First-principles data

Compound, Space group, System, Functional, Result, lab value
Co-Cu-Ag-Al compound Co6Cu2AgAl6, #69, -, DFT (PBEsol), lattice parameter along the a axis 3.970 Å; lattice parameter b 11.92 Å; lattice parameter c 15.56 Å; crystal density 6.772 g/cm^3; average distance from each atom to its closest neighbor 2.463 Å, -
NpPt, Cmcm, +3% biaxial strain in the (001) plane, DFT (PBEsol), lattice parameter along the a axis 4.028 Å; lattice parameter b 10.60 Å; lattice parameter c 4.047 Å; crystal density 16.61 g/cm^3; average distance from each atom to its closest neighbor 2.846 Å; minimum first-shell distance around Pt 2.846 Å, -
Ru-Al compound RuAl2, #70, -, HSE06 hybrid DFT, lattice parameter along the a axis 4.692 Å; lattice parameter b 7.966 Å; lattice parameter c 8.749 Å; crystal density 6.298 g/cm^3; average distance from each atom to its closest neighbor 2.560 Å; minimum first-shell distance around Ru 2.560 Å, "a = 8.011, b = 4.716, c = 8.788 Å (orthorhombic TiSi2 type, ceramic, powder XRD, on the paper's own axes), density = 6.206 g/cm³ (X-ray)"
C2F6Se, #11, at 4.5 GPa, HSE06+D3, lattice parameter along the a axis 5.441 Å; lattice parameter b 7.199 Å; lattice parameter c 5.531 Å; crystal density 3.352 g/cm^3; average distance from each atom to its closest neighbor 1.477 Å; minimum first-shell distance around C 1.333 Å, -